First-principles data

cristobalite-type germania (space group P41212) (uniaxially strained by -2.4% along [110]) was studied in HSE, where its calculated band gap equals 5.33 eV. Experiment gives unstrained GeO2 (rutile, P42/mnm) a band gap of 4.68 eV (10 K, optical absorption).
MnSbS2Br (space group C2/m) (-1% isotropic strain within the (001) plane) was studied in GGA-PBEsol, where its calculated band gap equals 0.20 eV.
Within WC, Pd2Si (palladium silicide) (space group P63/mmc) (pressurized to 20 GPa) is found to have a calculated band gap of 0.00 eV. In experiments on Pd2Si (P-62m) at ambient pressure, the band gap is 0 eV (a metal, no gap).
Within HSE, PdNiInBi (space group P4mm) is found to have a calculated band gap of 0.00 eV.
Within HSE, CuCdGe2As4 (space group I-4) (-1.2% isotropic strain within the (001) plane) is found to have a calculated band gap of 0.00 eV.
Hf3MoN3 (space group R3m) was studied in PBEsol+DMFT, where its calculated band gap equals 0.00 eV.
Within HSE06+D3(BJ), SrBi2O4 (space group C2/m) (pressurized to 3 GPa) is found to have a calculated band gap of 3.50 eV.
Within r²SCAN, Li4Co7O16 (space group P21) is found to have a calculated band gap of 0.16 eV.
Within r²SCAN, TaHf7N4 (space group P3m1) (+1.6% isotropic strain within the (0001) plane) is found to have a calculated band gap of 0.00 eV.
Within LAK, Au7AgPdSn3 (space group Imm2) is found to have a calculated band gap of 0.00 eV.
Within optPBE-vdW, W3Mo3Pt2 (space group P-4m2) (+1.2% biaxial strain in the (001) plane) is found to have a calculated band gap of 0.00 eV.
Within GW (G0W0@PBEsol), BaP2O4H4 (space group Ccce) (uniaxially strained by -1% along [001]) is found to have a calculated band gap of 7.53 eV.